DFT results

NaInTe₂ (I4̄2d) | optB88-vdW | cell volume per atom: 38.5 A^3/atom [lab value: NaInTe2 (I4/mcm): volume = 31.53 Å³/atom (diffraction)]
HfTiGe₂Te₂ (P4mm) | rMS-RPBEl | cell volume per atom: 20.1 A^3/atom
Pt₂CoIn (P4/mmm) | HSE06 | cell volume per atom: 15.7 A^3/atom
IrSb3 (Im-3), -0.8% biaxial strain in the (111) plane | SOGGA | cell volume per atom: 24.4 A^3/atom [lab value: unstrained IrSb3 (Im-3): volume = 24.76 Å³/atom (diffraction)]
MgTi₅ (P6̄m2), at 10 GPa | HSE06 | cell volume per atom: 16.5 A^3/atom
FeIrRh3 (Cm) | PET-OMat-S (machine-learned potential) (remark: not the ground state) | cell volume per atom: 13.4 A^3/atom
Zr₂Te₃SeCl₄ (Cm) | r2SCAN | cell volume per atom: 30.0 A^3/atom
ordered InSe₀.₅S₂.₅ (P1) | rVV10 | cell volume per atom: 26.4 A^3/atom
MgHfAu₂ (Fm3̄m) | SOGGA | cell volume per atom: 17.8 A^3/atom
In₅GaAl₂O₁₂ (P1), +1% biaxial strain parallel to (100) | PBEsol | cell volume per atom: 11.6 A^3/atom
NbW₃ (Immm) | PBEsol | cell volume per atom: 16.1 A^3/atom
Cu₂HgGeS₂Te₂ (Fmm2) | PET-OMat-S (machine-learned potential) | cell volume per atom: 24.9 A^3/atom